BaPt5 (P6/mmm): theory against experiment

Density: calculated: r²SCAN+rVV10 16.12 g/cm³; DFT-PBEsol 16.23 g/cm³; DFT-PBE 15.61 g/cm³; hybrid DFT (HSE06) 16.03 g/cm³; DFT (r2SCAN) 15.9 g/cm³ | experiment: 16.21 g/cm³ (CaCu5 type, X-ray density, X-ray powder diffraction)
Lattice constant a: calculated: DFT (r2SCAN) 5.583 Å; DFT-PBE 5.602 Å; DFT-PBEsol 5.532 Å | experiment: 5.51 Å (quoted from Pearson's handbooks); 5.505 Å (CaCu5 type, quenched high-temperature phase)
Lattice constant c: calculated: DFT-PBEsol 4.297 Å; DFT-PBE 4.351 Å; DFT (r2SCAN) 4.313 Å | experiment: 4.342 Å (CaCu5 type, quenched high-temperature phase)